{"formula": "CaCu2O2", "sg": "I41/amd", "xc": "DFT-r2SCAN", "lattice constant a [Å]": 5.241, "lattice constant c [Å]": 9.547, "density [g/cm³]": 5.044, "mean distance to the nearest neighbour [Å]": 1.933, "mean distance from Ca to its 2 nearest neighbours [Å]": 2.278}
{"formula": "PdSe₆Ta₂", "sg": "C2/m", "experimental value": "a = 12.418, b = 3.369, c = 10.395 Å (layered monoclinic, single crystal, 100 K, synchrotron single-crystal XRD, on the paper's own axes)", "xc": "rev-vdW-DF2", "lattice constant a [Å]": 12.58, "lattice constant b [Å]": 3.379, "lattice constant c [Å]": 10.50, "density [g/cm³]": 7.837, "mean distance to the nearest neighbour [Å]": 2.543, "β of the conventional cell [°]": 116.6}
{"formula": "bismuth chromite (BiCrO₃)", "sg": "R32", "experimental value": "BiCrO3 (perovskite, C2/c): density = 8.715 g/cm³ (from unit-cell volume)", "xc": "DFT-PBEsol", "lattice constant a [Å]": 5.607, "lattice constant c [Å]": 13.93, "density [g/cm³]": 8.117, "mean distance to the nearest neighbour [Å]": 2.068, "mean distance from Cr to its 6 nearest neighbours [Å]": 2.026}
{"formula": "O₄SiSn", "sg": "P2₁", "xc": "DFT-PBEsol", "lattice constant a [Å]": 5.330, "lattice constant b [Å]": 4.237, "lattice constant c [Å]": 7.807, "density [g/cm³]": 3.970, "mean distance to the nearest neighbour [Å]": 1.745, "β of the conventional cell [°]": 90.07}
{"formula": "Pd2TeSe3", "sg": "P21", "xc": "DFT-PBEsol", "lattice constant a [Å]": 6.257, "lattice constant b [Å]": 6.250, "lattice constant c [Å]": 6.266, "density [g/cm³]": 7.827, "mean distance to the nearest neighbour [Å]": 2.566, "β of the conventional cell [°]": 91.00}
{"formula": "diarsenic triselenide (As₂Se₃)", "sg": "C2/m", "case": "P-for-Se substitution (site 1 of 3), 1 in every 18 substituted", "xc": "PBE+D3(BJ)", "lattice constant a [Å]": 13.37, "lattice constant b [Å]": 3.691, "lattice constant c [Å]": 9.227, "mean distance from the doped site to its 3 nearest neighbours [Å]": 2.422, "change in volume per atom [%]": -0.903}
{"formula": "Nb2S3Te", "sg": "P3m1", "xc": "PBE+D3(BJ)", "lattice constant a [Å]": 3.377, "lattice constant c [Å]": 12.25}
{"formula": "CaCu5-type lanthanum pentanickel", "sg": "P6/mmm", "case": "Pd-for-Ni substitution (8-fold site), 1 in every 30 substituted", "xc": "DFT-PBEsol", "lattice constant a [Å]": 4.926, "lattice constant c [Å]": 3.932, "mean distance from the doped site to its 8 nearest neighbours [Å]": 2.539, "change in volume per atom [%]": 1.092}
{"formula": "AgMg", "sg": "R-3m", "xc": "DFT (LDA)", "lattice constant a [Å]": 2.981, "lattice constant c [Å]": 13.54}
{"formula": "Ge₂Si", "sg": "P3m1", "xc": "DFT-r2SCAN", "lattice constant a [Å]": 3.934, "lattice constant c [Å]": 19.51}
{"formula": "AlCu₂GaSe₄", "sg": "I-4", "xc": "DFT (LDA)", "lattice constant a [Å]": 5.507, "lattice constant c [Å]": 10.93}
{"formula": "PtS₂Se₂Ti", "sg": "P-3m1", "case": "P-for-S substitution, 1 in every 8 substituted", "xc": "rev-vdW-DF2", "lattice constant a [Å]": 3.594, "lattice constant c [Å]": 10.73, "mean distance from the doped site to its 3 nearest neighbours [Å]": 2.481, "change in volume per atom [%]": -1.505}
{"formula": "MoS₄W", "sg": "P-6m2", "case": "I-for-S substitution (next to 3 W), 1 in every 16 substituted", "xc": "PBE+D3(BJ)", "lattice constant a [Å]": 3.162, "lattice constant c [Å]": 12.36, "mean distance from the doped site to its 3 nearest neighbours [Å]": 2.782, "change in volume per atom [%]": 2.841}
{"formula": "AsGa₄Sb₃", "sg": "R3m", "xc": "DFT-PBEsol", "lattice constant a [Å]": 4.248, "lattice constant c [Å]": 41.60}
{"formula": "Ag₃In", "sg": "P-3m1", "xc": "DFT-r2SCAN", "lattice constant a [Å]": 3.052, "lattice constant c [Å]": 9.382, "density [g/cm³]": 9.617, "mean distance to the nearest neighbour [Å]": 2.902, "shortest distance between two atoms [Å]": 2.870}
{"formula": "Cu₃Ni", "sg": "Fm-3m", "case": "Fe-for-Ni substitution, 1 in every 8 substituted", "xc": "DFT-PBE", "lattice constant a [Å]": 5.724, "mean distance from the doped site to its 8 nearest neighbours [Å]": 2.490, "change in volume per atom [%]": 0.510}
{"formula": "Ga₃K₂", "sg": "I4/mmm", "experimental value": "a = 6.138, c = 14.815 Å (X-ray diffraction)", "xc": "DFT-r2SCAN", "lattice constant a [Å]": 6.100, "lattice constant c [Å]": 14.68}
{"formula": "As2STe2", "sg": "Cm", "xc": "DFT-PBEsol", "lattice constant a [Å]": 13.65, "lattice constant b [Å]": 3.871, "lattice constant c [Å]": 9.738, "density [g/cm³]": 5.663, "mean distance to the nearest neighbour [Å]": 2.547, "β of the conventional cell [°]": 95.01}
{"formula": "SnGeSe4", "sg": "P-3m1", "case": "Al substituting for Sn, 1 in 4", "xc": "rev-vdW-DF2", "lattice constant a [Å]": 3.752, "lattice constant c [Å]": 11.54, "mean distance from the doped site to its 6 nearest neighbours [Å]": 2.591, "change in volume per atom [%]": -3.745}
{"formula": "GaInO₆Sc₂", "sg": "P-3m1", "xc": "DFT-PBEsol", "lattice constant a [Å]": 3.368, "lattice constant c [Å]": 12.40}
{"formula": "HgZn3S4", "sg": "P3m1", "xc": "DFT-r2SCAN", "lattice constant a [Å]": 3.881, "lattice constant c [Å]": 25.80}
{"formula": "lutetium(III) fluoride (LuF₃)", "sg": "P-3m1", "case": "Cd-for-Lu substitution, +1.2% (0001) epitaxial strain, dopant fraction 1/9", "xc": "DFT-PBE", "lattice constant a [Å]": 3.919, "lattice constant c [Å]": 4.258, "mean distance from the doped site to its 8 nearest neighbours [Å]": 2.354, "change in volume per atom [%]": 0.314}
{"formula": "alpha-LiAlO2", "sg": "R-3m", "experimental value": "a = 2.801, c = 14.214 Å (α, NaHF2 type), density = 3.41 g/cm³ (α)", "xc": "DFT-PBEsol", "lattice constant a [Å]": 2.803, "lattice constant c [Å]": 14.19, "density [g/cm³]": 3.401, "mean distance to the nearest neighbour [Å]": 1.962, "shortest distance between two atoms [Å]": 1.915}
{"formula": "LiNiOS", "sg": "P3m1", "xc": "DFT-PBEsol", "lattice constant a [Å]": 3.005, "lattice constant c [Å]": 5.665, "density [g/cm³]": 4.261, "mean distance to the nearest neighbour [Å]": 2.101, "shortest distance between two atoms [Å]": 2.074}